DFT results

crystal, space group, theory, volume per atom [Å3/atom], expt.
Be3HgTe4, P-43m, r2SCAN, 25.6, -
AgAlSe2, R-3m, r2SCAN+D3(BJ), 19.6, AgAlSe2 (I-42d): volume = 23.83 Å³/atom (diffraction)